Simulation summary

Crystal	Symmetry	Case	Functional	Volume [A^3/atom]	experimental value
wurtzite InP	P63mc	-	DFT (PBEsol)	25.4	InP (F-43m): volume = 25.27 Å³/atom (diffraction)
ScBiFe2O6	R3	biaxially strained by -1.5% in the (0001) plane	MACE-MPA-0 (machine-learned potential)	12.1	-
Nb3Sn	Pm-3m	biaxially strained by -0.5% in the (111) plane	DFT (PBE)	18.7	unstrained Nb3Sn (Pm-3n): volume = 18.49 Å³/atom (diffraction)
InWO3	Pm-3m	initial space group R-3c	DFT (PBE)	12.9	-